First-principles data

PET-OMAD-S+D3(BJ) (machine-learned potential) run on SnSiC2 (space group P63mc) (remark: without LO-TO splitting) finished: top zone-centre optical mode = 879 cm⁻¹
GGA-PBE run on thallium lead iodide TlPbI3 (space group Pm-3m) finished: theoretical density = 5.149 g/cm3, ⟨dNN⟩ = 3.436 Å, a-axis lattice constant = 6.346 Å, Tl-site bond length averaged over the 12 nearest neighbours = 4.487 Å [lab value: TlPbI3 (Cmcm): density = 6.6 g/cm³ (measured density)]
SevenNet-0 (machine-learned potential) run on cesium lead fluoride CsPbF3 (space group I4/mcm) finished: volume = 23.1 Å³/atom [lab value: CsPbF3 (Pm-3m): volume = 21.77 Å³/atom (diffraction)]
MACE-MPA-0 (machine-learned potential) run on RhCo4Ag intermetallic (space group P-6) finished: formation energy from the elements = 0.25 eV atom⁻¹
optB88-vdW run on gallium phosphide GaP (space group I4mm), at 1.5 GPa finished: volume = 18.5 Å³/atom [lab value: GaP (F-43m) at ambient pressure: volume = 20.24 Å³/atom (diffraction)]
SevenNet-0+D3(BJ) (machine-learned potential) run on Ga4AlPAs4 (space group R3m), -2% biaxial strain in the (0001) plane finished: total energy per atom referenced to zero strain = 7.042 meV per atom, average in-plane stress (tensile positive) = -2.549 GPa
GGA-PBEsol run on Co3GeSi2 (space group Cmmm) finished: volume = 11.0 Å³/atom
GGA-PBE run on TlInBi2F8 (space group Cm), -0.5% uniaxial strain along [100] finished: distance from F to its farthest first-shell neighbor = 2.480 Å, mean ε_trans = 0.142 %
GGA-PBEsol run on GeC5 (space group P3m1), +2.4% biaxial strain in the (0001) plane finished: volume = 7.9 Å³/atom
GGA-PBE run on zinc-blende ZnS (space group F-43m), +1.5% shear strain between [001] and [110] finished: calculated electronic band gap = 1.98 eV [lab value: unstrained ZnS (sphalerite, F-43m): band gap = 3.54 eV (298 K)]
LAK run on tetragonal GeO2, -3% biaxial strain in the (001) plane, other dimensions held finished: electron effective mass = 0.28 m0
AM05 run on cadmium mercury sulfide CdHgS2 (space group R-3m) finished: volume = 20.2 Å³/atom